First-principles data

Formula, Symmetry, System, Theory, V/N [Å^3/atom], measured
Mg3Pb5S8, R3m, -, MACE-MPA-0 (machine-learned potential), 30.7, -
YbRbSe2, P63/mmc, -, PET-OMat-S (machine-learned potential), 30.2, -
hexagonal Gd2O3, P-3m1, -, r2SCAN, 14.2, "Gd2O3 (Ia-3): volume = 15.80 Å³/atom (293 K, diffraction)"
HgMnTe2, R-3m, ↑↑ spin arrangement, r2SCAN, 26.9, -